ZnRhIrSi (space group F-43m) by hybrid DFT (HSE06) (remark: without LO-TO splitting) => maximum zone-center phonon frequency (no LO-TO splitting) 256 cm⁻¹
MgBaB2O5 (space group C2), (100) biaxial strain, ε = -1% by DFT (r2SCAN) (remark: without LO-TO splitting) => maximum zone-center phonon frequency (no LO-TO splitting) 1383 cm⁻¹
CdSnTeO6 (space group P312), on the lattice of CdGeTeO6 by DFT (PBEsol) (remark: without LO-TO splitting) => maximum zone-center phonon frequency (no LO-TO splitting) 706 cm⁻¹
Al2AuZr (space group P4/mmm) by hybrid DFT (HSE06) (remark: without LO-TO splitting) => maximum zone-center phonon frequency (no LO-TO splitting) 324 cm⁻¹
PtS (space group P42/m), uniaxial strain ε = -1.5% along [110] by PET-MAD-S 1.6 (machine-learned potential) (remark: without LO-TO splitting) => maximum zone-center phonon frequency (no LO-TO splitting) 439 cm⁻¹
AlMoMnW (space group F-43m) by MACE-MPA-0 (machine-learned potential) (remark: without LO-TO splitting) => maximum zone-center phonon frequency (no LO-TO splitting) 317 cm⁻¹
AgPt4Ca (space group F-43m) by PET-MAD-S 1.6 (machine-learned potential) (remark: without LO-TO splitting) => maximum zone-center phonon frequency (no LO-TO splitting) 244 cm⁻¹
InCd2KSe2S2 (space group Fmm2) by DFT (PBEsol) (remark: without LO-TO splitting) => maximum zone-center phonon frequency (no LO-TO splitting) 317 cm⁻¹
CaSrO2 (space group P4/mmm), at 4 GPa by DFT (PBEsol) (remark: without LO-TO splitting) => maximum zone-center phonon frequency (no LO-TO splitting) 395 cm⁻¹
antifluorite Li2Te (space group Fm-3m), ε_biax = -1.5% in the (001) plane, all other strains zero by DFT (PBEsol) (remark: without LO-TO splitting) => maximum zone-center phonon frequency (no LO-TO splitting) 321 cm⁻¹
Mg2Zn2SSe3 (space group P3m1) by hybrid DFT (HSE06) (remark: without LO-TO splitting) => maximum zone-center phonon frequency (no LO-TO splitting) 370 cm⁻¹
Rb2NaBaF6 (space group Fm-3m) by DFT (r2SCAN) (remark: without LO-TO splitting) => maximum zone-center phonon frequency (no LO-TO splitting) 381 cm⁻¹
Ni2SiO4 (space group Fd-3m), ε_biax = +1.6% in the (110) plane, all other strains zero by Hartree-Fock (remark: without LO-TO splitting) => maximum zone-center phonon frequency (no LO-TO splitting) 879 cm⁻¹; vs experiment: unstrained Ni2SiO4 (Fd-3m): highest zone-centre phonon = 848 cm⁻¹ (Raman)
Cu2AgBr4 (space group I-4), constrained to the AgCu2I4 lattice by DFT (r2SCAN) (remark: without LO-TO splitting) => maximum zone-center phonon frequency (no LO-TO splitting) 160 cm⁻¹
PbCdN2 (space group I-42d) by DFT (PBEsol) (remark: without LO-TO splitting) => maximum zone-center phonon frequency (no LO-TO splitting) 532 cm⁻¹
SnCu2Au2Sb (space group I4mm) by DFT (PBEsol) (remark: without LO-TO splitting) => maximum zone-center phonon frequency (no LO-TO splitting) 184 cm⁻¹
InAu4Y (space group Cmmm) by DFT (PBEsol) (remark: without LO-TO splitting) => maximum zone-center phonon frequency (no LO-TO splitting) 181 cm⁻¹
NaO2F2 (space group C2/m) by hybrid DFT (HSE06) (remark: without LO-TO splitting) => maximum zone-center phonon frequency (no LO-TO splitting) 1823 cm⁻¹
YLiSe2 (space group I41/amd), constrained to the LiYS2 lattice by HSEsol+SOC (remark: without LO-TO splitting) => maximum zone-center phonon frequency (no LO-TO splitting) 265 cm⁻¹
Rb4ZnSb2 (space group R-3m) by hybrid DFT (HSE06) (remark: without LO-TO splitting) => maximum zone-center phonon frequency (no LO-TO splitting) 275 cm⁻¹
FePt2Ni (space group P4/mmm), -0.75% uniaxial strain along [001] by HSEsol (remark: without LO-TO splitting) => maximum zone-center phonon frequency (no LO-TO splitting) 249 cm⁻¹
Al4In2P5As (space group P3m1) by PET-OMAD-S (machine-learned potential) (remark: without LO-TO splitting) => maximum zone-center phonon frequency (no LO-TO splitting) 451 cm⁻¹
Cd2AgSc (space group Fm-3m), (111) biaxial strain, ε = +0.8% by DFT (r2SCAN) (remark: without LO-TO splitting) => maximum zone-center phonon frequency (no LO-TO splitting) 209 cm⁻¹
GeSn2C3 (space group P3m1) by DFT (PBEsol) (remark: without LO-TO splitting) => maximum zone-center phonon frequency (no LO-TO splitting) 728 cm⁻¹